| Crystal | Space group | Case | Method | Atomic volume [Å³/atom] | experimental value |
|---|---|---|---|---|---|
| cubic CsPbBr<sub>3</sub> | Pm-3m, cubic | -3% [110] uniaxial strain | PET-OMAD-S (machine-learned potential) | 40 | unstrained CsPbBr3 (Pm-3m): volume = 40.45 Å³/atom (diffraction) |
| Pd<sub>4</sub>GeSi<sub>3</sub> | Pm, monoclinic | biaxial ε<sub>∥</sub> = +3.6%, (001) plane | PBEsol | 15 | - |